MAX-phase V2GeC by r²SCAN+D4 (remark: the same as without the splitting, since it is a metal in r²SCAN+D4) → NAC-corrected ω_max at Γ 671 cm-1
cubic perovskite rubidium calcium trifluoride by rev-vdW-DF2 → average volume per atom 17.8 Å^3/atom; vs experiment: volume = 17.56 Å³/atom (diffraction)
delta-TaN in Fm-3m by DFT (PBE) → average volume per atom 10.8 Å^3/atom; vs experiment: TaN (P6/mmm): volume = 11.31 Å³/atom (diffraction)
orthorhombic SrPbO3 in Pnma by revPBE+D3 → average volume per atom 15.1 Å^3/atom; vs experiment: volume = 14.54 Å³/atom (diffraction)
cerium tritelluride in Cmcm, orthorhombic by revPBE (remark: it relaxed far from the starting structure) → a-axis length 4.432 angstrom, b-axis lattice constant 32.006 angstrom, c 4.479 angstrom; vs experiment: b = 26.02 Å (single crystal, X-ray diffraction, on the paper's own axes)
rock salt lithium bromide in Fm-3m, cubic by DFT (PBE) → calculated energy gap 4.90 eV; vs experiment: band gap = 7.6 eV
xenotime-type lutetium(III) phosphate by hybrid DFT (HSE06) → average volume per atom 11.6 Å^3/atom; vs experiment: volume = 11.44 Å³/atom (298 K, diffraction)
MgAl2O4 spinel in Fd-3m, on the r2SCAN structure by QSGW with the vertex → calculated E_g^dir 9.52 eV
B33 ZrNi by r²SCAN+D4 → a-axis length 3.258 angstrom, b-axis lattice constant 10.002 angstrom, c 4.039 angstrom; vs experiment: a = 3.268, c = 4.101 Å (on the paper's own axes)
hexagonal lutetium manganite in P6_3cm, hexagonal by BEEF-vdW → net magnetic moment μ 0.27 μB/atom
rock salt rubidium bromide by r²SCAN+D4 → NAC-corrected ω_max at Γ 126 cm-1, zone-center LO phonon frequency 126 cm-1; vs experiment: zone-centre LO phonon = 129 cm⁻¹
EuCdGeS4 in Ama2, orthorhombic by BEEF-vdW → average volume per atom 25.2 Å^3/atom
C14 YOs2 in P6_3/mmc, hexagonal by hybrid DFT (HSE06) → average volume per atom 17.7 Å^3/atom
fluorite-type lanthanum dihydride in Fm-3m, cubic by HSE06+D3 → a-axis length 5.566 angstrom; vs experiment: a = 5.669 Å (X-ray powder camera)
hcp zinc metal in P6_3/mmc, hexagonal by r²SCANh (remark: without LO-TO splitting) → highest-frequency Γ mode without LO–TO splitting 132 cm-1; vs experiment: highest zone-centre phonon = 152 cm⁻¹ (hcp, 80 K, Γ3+ mode)
ordered Ba0.5Sr0.5TiO3 in Fm-3m, cubic, on the r2SCAN structure by DD-RSH-CAM with spin-orbit coupling → calculated energy gap 4.12 eV; vs experiment: Ba0.5Sr0.5TiO3 (alloy, Pm-3m): optical gap = 3.05 eV (film, spin-coated at 5500 rpm on Si(100), annealed 850 C, reflectance Tauc plot)
bismuth tellurium iodide in P3m1, trigonal by BLYP (remark: it relaxed far from the starting structure) → formation energy -0.38 eV per atom; vs experiment: formation enthalpy = -82.58 kJ/mol (298 K, EMF data of Aliev and Babanly 2008)
orthorhombic perovskite silver metaniobate in Pbcm, orthorhombic by DFT (LDA) → average volume per atom 11.6 Å^3/atom; vs experiment: volume = 12.15 Å³/atom (292 K, diffraction)
C16 Zr2Ni by optB86b-vdW → a-axis length 6.455 angstrom, c 5.174 angstrom; vs experiment: a = 6.477, c = 5.241 Å (diffraction)
sodium octaborate in P2_1/c, monoclinic by DFT (PBE) → average volume per atom 11.3 Å^3/atom; vs experiment: volume = 10.70 Å³/atom (diffraction)
Bi3(TeO6)(BO3) in P6_3, hexagonal by hybrid DFT (HSE06) → formation energy -1.41 eV per atom
D022 titanium trialuminide in I4/mmm, tetragonal by BLYP → a-axis length 3.878 angstrom, c 8.743 angstrom; vs experiment: a = 3.85, c = 8.6 Å (TiAl3 type (DO22))
wolframite-type magnesium wolframate by BEEF-vdW → average volume per atom 11.4 Å^3/atom; vs experiment: volume = 11.00 Å³/atom (diffraction)
Ag2In2GeSe6 in Cc by PBE+D3 → formation energy -0.32 eV per atom